Simulation summary

With PET-OMat-S (machine-learned potential), we obtain for monoclinic Al5 In2 P2 Sb5 in Cm a bulk modulus B_0 of 50 GPa. Calculations on cubic N1 Nb1 in Fm-3m with PBEsol yield a bulk modulus B_0 of 337 GPa. When N1 Nb1 (Fm-3m) is measured, the bulk modulus is 319 GPa (on a polycrystal).